First-principles data

When hcp thulium in P6_3/mmc is calculated with RPBE, the volume is 32 Å³ per atom. Experiment gives it a volume of 30.10 Å³/atom (diffraction).
When cubic lanthanum dihydride is calculated with LAK, the formation energy per atom is -0.7 eV atom⁻¹. In experiments on it, the formation enthalpy is -208 kJ/mol (298 K).
When α-dysprosium is calculated with revTPSS (remark: 4f moments left out), the magnetization M is 0.0 μB per atom. Experimentally, it has a saturation moment per atom of 10 μB.
We ran HSE06+D3 on Cd2SnO4 (cadmium stannate) in Pbam and found that its cell parameter a is 5.536 Å, its lattice constant b is 9.849 Å and its unit-cell parameter c is 3.170 Å. When Cd2SnO4 (Pbam) is measured, a = 5.546, b = 9.888, c = 3.193 Å (diffraction, on the paper's own axes).
When hcp Sc in P63/mmc is calculated with r²SCAN+rVV10, the bulk modulus B is 58 GPa. Measurements on it find a bulk modulus of 56.9 GPa.
We ran revPBE on Nb2K4S11 in Pca2_1 and found that its cell parameter a is 13.911 Å, its lattice constant b is 7.786 Å and its unit-cell parameter c is 19.044 Å. When it is measured, a = 13.107, b = 7.471, c = 17.966 Å (293 K, diffraction, on the paper's own axes).
When PbF2 (lead(II) fluoride) in Fm-3m is calculated with HSE06 (remark: of the electrons alone, at long wavelengths), the refractive index n is 1.74 and the birefringence Δn is 0.000. In experiments on it, the refractive index is 1.818 (cubic, single crystal, at 400 nm).
When TaCl5 (tantalum pentachloride) in C2/m is calculated with LAK, the volume is 27 Å³ per atom. Experimentally, it has a volume of 26.38 Å³/atom (193 K, diffraction).
When orthorhombic perovskite neodymium scandate is calculated with LDA, the volume is 12 Å³ per atom. As measured, NdScO3 (Pnma) has a volume of 12.91 Å³/atom (diffraction).
We ran HSE06 on rock-salt silver(I) fluoride and found that its cell parameter a is 4.998 Å. Experiment gives it a = 4.93 Å (NaCl type).
When ZnYCsSe3 in Cmcm is calculated with revPBE, the volume is 33 Å³ per atom. Measurements on it find a volume of 29.82 Å³/atom (153 K, diffraction).
When ErPdBi in F-43m is calculated with PBE0 (remark: 4f levels left out), the calculated bandgap is 0.6 eV.
When Nb2Tl4S11 in P-1 is calculated with r²SCAN, corrected for spin-orbit coupling, the formation energy per atom is -0.6 eV atom⁻¹.
We ran HSEsol on epsilon-cobalt monosilicide and found that its volume is 10 Å³ per atom.
When andradite (Fe2Ca3Si3O12) is calculated with PBEsol, the spin magnetic moment of Fe is 3.81 μB.
We ran PBEsol on InYBa2Se5 in Cmc2_1 and found that its cell parameter a is 4.240 Å, its lattice constant b is 18.629 Å and its unit-cell parameter c is 13.156 Å. When it is measured, a = 4.252, b = 18.74, c = 13.271 Å (153 K, diffraction, on the paper's own axes).
When stannite copper cobalt tin sulfide is calculated with r²SCAN+D3, the formation energy per atom is -0.5 eV atom⁻¹.
We ran r2SCAN on hexagonal rhenium diboride in P6_3/mmc and found that its polycrystalline shear modulus G is 291 GPa, its Young's modulus (isotropic average) is 686 GPa, its Poisson's ratio of a randomly oriented polycrystal is 0.177, its elastic modulus C11 is 674 GPa, its elastic modulus C12 is 159 GPa and its elastic modulus C13 is 126 GPa. Experimentally, ReB2 (P63/mmc) has a shear modulus of 273 GPa (hexagonal ReB2 type, 295 K, resonant ultrasound spectroscopy), a Young's modulus of 712 GPa (polycrystal, nanoindentation), a Poisson's ratio of 0.21 (hexagonal ReB2 type, 295 K, resonant ultrasound spectroscopy), a C11 of 674 GPa (hexagonal ReB2 type, 295 K, resonant ultrasound spectroscopy), a C12 of 192 GPa (hexagonal ReB2 type, 295 K, resonant ultrasound spectroscopy) and a C13 of 185 GPa (295 K, resonant ultrasound spectroscopy).
When CdSr2Ge2OS6 in P-42_1m is calculated with PBE, the volume is 25 Å³ per atom.
We ran BEEF-vdW on InCl3 in C2/m and found that its volume is 29 Å³ per atom.
When MnP-type nickel monosilicide in Pnma is calculated with OFR2, the formation energy per atom is -0.5 eV atom⁻¹. In the lab, NiSi (Pnma) shows a formation enthalpy of -89.6 kJ/mol (298 K).
When Mg2Pb in Fm-3m is calculated with B3LYP, the cell parameter a is 6.889 Å. Measurements on it find a = 6.8 Å (CaF2 type).
We ran r²SCAN0 on Zn2CaP2 in P-3m1 (based on the r2SCAN crystal structure) and found that its calculated Eg^dir is 2.81 eV.
We ran r²SCAN0 on B2 AuTm and found that its cell parameter a is 3.518 Å. Experiment gives it a = 3.516 Å (CsCl type, 298 K).